| Crystal | Symmetry | Method | V/N [Å^3/atom] | expt. |
|---|---|---|---|---|
| SnSSe | Pm | r2SCAN+D3(BJ) | 25 | - |
| ScAl2Ga3As6 | P31m | DFT-PBE | 25 | - |
| Cd2V2O7 (cadmium pyrovanadate) | C2/m | PET-OMat-S (machine-learned potential) | 15 | Cd2V2O7 (P-1): volume = 12.79 Å³/atom (296 K, diffraction) |
| HfVO4 | I-4m2 | DFT-PBEsol | 12 | - |
| AgB | P63/mmc | DFT-r2SCAN | 13 | - |
| Al3InO6 | Pc | DFT-PBEsol | 9 | - |
| NbVO5 | Cm | DFT-PBEsol | 13 | - |
| TiMoSi4 | F222 | DFT (LDA) | 13 | - |